Calculated properties

r2SCAN0 predicts that Tl3F5 (space group Pnma) has a calculated electronic band gap of 4.37 eV.
r2SCAN predicts that Sc3SnO (space group P4/mbm) has a calculated electronic band gap of 0.00 eV.
r2SCAN gives FeAlSi (space group Cmce) a calculated electronic band gap of 0.00 eV.
DD-RSH-CAM with spin-orbit coupling gives Cu2Al2SeS3 (space group C2) a calculated electronic band gap of 3.60 eV.
r2SCAN+U gives perovskite gadolinium manganite a calculated electronic band gap of 0.47 eV. When it is measured, the band gap is 1.2 eV (UV-visible absorption).
HSE06 gives NaAl5Ti2O12 (space group Pba2) a calculated electronic band gap of 4.21 eV.
r2SCAN gives BaIn2O4 (space group P63) a calculated electronic band gap of 2.05 eV. In the lab, BaIn2O4 (monoclinic, P21/c) shows a band gap of 2.8 eV (powder, diffuse reflectance).
TASK predicts that SrZr2O5 (space group Cmcm) has a calculated electronic band gap of 5.21 eV.